DFT results

| formula | symmetry | system | method | remark | result | lab value |
|---|---|---|---|---|---|---|
| Na2LiPSe4 (100) surface | No. 82 | film thickness 14.2 Å | AM05 | - | conduction band minimum below the vacuum level 3.54 eV | - |
| V | - | (0001)-oriented film, thickness ≈ 11 Å | LDA | - | work function Φ 4.12 eV | - |
| arsenopyrite-type IrN2 (010) surface | - | film thickness 4.9 Å | PBEsol | - | surface energy γ 1.05 J/m² | - |
| BeHg3TeS3 | No. 160 | - | r2SCAN | - | volume 24.8 A^3/atom | - |
| TaRu2Rh | P4/mmm | neutral Ru-on-Rh antisite, 32-atom cell, from the pure elements | HSE06 | doubtful: it includes the strain energy of another functional's geometry | formation enthalpy 0.79 eV | - |
| Hf4Ir3Cu | No. 139 | Zr_Hf, doped with 12.5% zirconium | PBEsol | - | D(E) averaged from about 0.4 eV below to about 0.4 eV above E_F 0.610 states/eV per atom | - |
| Mn4GeS8 | No. 166 | - | HSE06 | - | D(E) averaged from about 0.4 eV below to about 0.4 eV above E_F 0.239 states/eV per atom; spin polarization P close to the Fermi level 94.18 %; maximum local spin moment 4.325 Bohr magnetons | - |
| Pt3Ag2 (10-10) surface | No. 164 | film thickness 9.5 Å | EAM (force field) | - | surface energy γ 1.96 J/m² | - |
| CaYAgAl (110) surface | No. 216 | film thickness 7.7 Å | r2SCAN | - | work function Φ 3.47 eV | - |
| alpha-TeO2 | No. 92 | Ru_Te, 1-in-8 replacement | PBEsol | doubtful: differences from other cells or methods may come from unequal k-meshes, smearings or other settings | maximum local spin moment 1.147 Bohr magnetons | - |
| ScPt2Zn (100) surface | No. 119 | film thickness 3.8 Å | r2SCAN | - | surface energy γ 1.46 J/m² | - |
| Cu2Si (10-10) surface | No. 189 | film thickness 21.9 Å | r2SCAN | - | surface energy γ 1.22 J/m² | - |
| ThPtAl (10-10) surface | No. 189 | film thickness 12.5 Å | r2SCAN | - | work function Φ 2.95 eV | - |
| MgCd2SSe2 (010) surface | No. 36 | film thickness 7.3 Å | r2SCAN | - | ionisation energy 6.22 eV | - |
| HfMn4As2 (100) surface | No. 136 | film thickness 10.4 Å | PBEsol+DMFT | - | calculated E_gap 0.00 eV | - |
| MgPbSSe (11-20) surface | No. 187 | film thickness 6.0 Å | GW (G0W0 from PBEsol) | - | calculated lowest direct band-gap energy E_dir 1.697 eV | - |
| BaGaAlS4 | No. 125 | - | r2SCAN+D3(BJ) | doubtful: it includes the strain energy of another functional's geometry | ΔE_f -1.63 eV per atom | - |
| Fe2CoNi5 | No. 55 | - | SOGGA | - | D(E) averaged from about 0.4 eV below to about 0.4 eV above E_F 0.827 states/eV per atom; spin polarization P close to the Fermi level -54.78 %; maximum local spin moment 2.805 Bohr magnetons | - |
| CoFe | No. 187 | V_Fe^{×}, 36-atom supercell | PBEsol | doubtful: it relaxed to a cell whose proportions differ from the given one's by over 8% | D(E) averaged from about 0.4 eV below to about 0.4 eV above E_F 1.558 states/eV per atom; spin polarization P close to the Fermi level 15.57 %; total spin magnetic moment of the cell 16.2 Bohr magnetons; maximum local spin moment 1.595 Bohr magnetons | - |
| Pb7F12Cl2 | No. 174 | V_Pb^{×} (next to 7 F), 42-atom supercell | HSE06 | - | calculated widest DOS gap near the Fermi level E_F 2.782 eV; calculated HOMO-LUMO gap 2.782 eV | - |
| VRh3 | Pm-3m | W substituting for V, 1 in 8 | LDA | doubtful: it includes the strain energy of another functional's geometry | substitution energy 0.49 eV | - |
| SbSe | No. 12 | ultrathin sheet, layer count 1 | rev-vdW-DF2 | - | ΔE_f -0.03 eV per atom | - |
| ZnSnSb2 | No. 122 | - | WC | - | c44 29.14 GPa; Poisson's ratio ν_H in the Hill approximation 0.295; polycrystalline longitudinal sound velocity 3.753 km/s; polycrystalline shear wave velocity 2.023 km/s; θ_D^el 211.9 K | longitudinal speed of sound = 4.03 km/s (corrected for porosity, at room temperature, by ultrasonic pulse echo, on a sintered polycrystal of 85% density), transverse speed of sound = 2.3 km/s (corrected for porosity, at room temperature, by ultrasonic pulse echo, on a sintered polycrystal of 85% density), Debye temperature = 243 K (polycrystal, from elastic constants, from pulse-echo speeds of sound extrapolated to zero porosity) |
| B2 TiRu | - | - | r2SCAN | - | unit-cell edge length a 3.070 Å; density ρ 8.549 g/cc; ⟨d_NN⟩ 2.659 Å; avg. distance from Ti to its 8 NNs 2.659 Å | a = 3.06 Å (CsCl type) |
| Pd4Au3Sn2 (010) surface | No. 12 | film thickness 6.2 Å | r2SCAN | - | work function Φ 4.69 eV | - |
| NbVW2 | No. 216 | Fe_W (next to 4 V and 4 W), doped with 25% iron | LDA | - | D(E) averaged from about 0.4 eV below to about 0.4 eV above E_F 0.707 states/eV per atom | - |
| β-SrHN (010) surface | - | film thickness 5.8 Å | PBEsol | - | conduction band minimum below the vacuum level 1.98 eV | - |
| Mn2TiCrTe6 | R3 | Bi substituting for Mn (next to 6 Te and 1 Ti), 1 in 8 | LDA | - | D(E) averaged from about 0.4 eV below to about 0.4 eV above E_F 0.760 states/eV per atom; spin polarization P close to the Fermi level 2.36 %; total spin magnetic moment of the cell 6.43 Bohr magnetons; maximum local spin moment 3.167 Bohr magnetons | - |
| ZrAuGe2 (100) surface | No. 129 | film thickness 13.6 Å | PBEsol | - | D(E) averaged from about 0.2 eV below to about 0.2 eV above E_F 0.573 states/eV per atom | - |
| LaNb2Al4 | I4/mmm | Ta substituting for Nb, 1 in 8 | PET-OMat-S (machine-learned potential) | - | substitution energy 0.19 eV | - |
| CoPtNiSi3 (11-20) surface | No. 160 | film thickness 5.6 Å | PBEsol | doubtful: the cells may differ in a second way, such as a distortion that only some of them made, so their differences needn't come from the stated change | work function Φ 4.99 eV | - |
| Ga8N7P | No. 8 | - | r2SCAN | - | unit-cell edge length a 10.66 Å; lattice constant b 6.524 Å; unit-cell edge length c 7.777 Å | - |